Computed values

H2CoO2 in #12 by rVV10 → lattice constant a 5.656 Å, lattice constant b 3.147 Å, lattice constant c 4.558 Å
Ti5C2N3 in #12, substitutional vanadium impurity at the Ti site (next to 4 C and 2 N), site fraction 1/15 by PBE → lattice constant a 10.01 Å, lattice constant b 3.014 Å, lattice constant c 7.405 Å, mean distance from the doped site to its 6 nearest neighbours 2.129 Å, change in volume per atom -0.755 %
VNbN2 in #25, substitutional Cr impurity at the vanadium site, site fraction 1/8 by PBE (remark: doubtful) → lattice constant a 2.772 Å, lattice constant b 2.865 Å, lattice constant c 4.935 Å, mean distance from the doped site to its 6 nearest neighbours 2.117 Å, change in volume per atom -0.337 %
α-vanadia by r²SCAN+D3(BJ) → lattice constant a 3.534 Å, lattice constant b 11.54 Å, lattice constant c 4.269 Å, density 3.469 g/cm³, mean distance to the nearest neighbour 1.685 Å, mean spacing of the layers 4.269 Å [expt.: a = 3.564, b = 11.512, c = 4.368 Å (292 K, diffraction, on the paper's own axes), density 3.35 g/cm³ (orthorhombic, theoretical density)]
Ga2CS in #160, substitutional Cd impurity at the Ga site (3-fold site), site fraction 1/14 by PBEsol (remark: doubtful) → lattice constant a 3.495 Å, lattice constant c 18.40 Å, mean distance from the doped site to its 3 nearest neighbours 2.248 Å, change in volume per atom 2.271 %
Al2In6N7As in #8, substitutional Ge impurity at the In site (site 5 of 6), site fraction 1/12 by PBE → lattice constant a 24.13 Å, lattice constant b 3.490 Å, lattice constant c 6.131 Å, mean distance from the doped site to its 4 nearest neighbours 1.944 Å, change in volume per atom -1.882 %
NbTa2N3 in #174, substitutional Zr impurity at the Ta site (3-fold site), site fraction 1/12 by PBEsol → lattice constant a 5.195 Å, lattice constant c 2.901 Å, mean distance from the doped site to its 3 nearest neighbours 2.098 Å, change in volume per atom 0.471 %
PdRuSi in P-62m by PBEsol → lattice constant a 6.242 Å, lattice constant c 3.671 Å, density 9.475 g/cm³, mean distance to the nearest neighbour 2.406 Å, mean distance from Ru to its 4 nearest neighbours 2.397 Å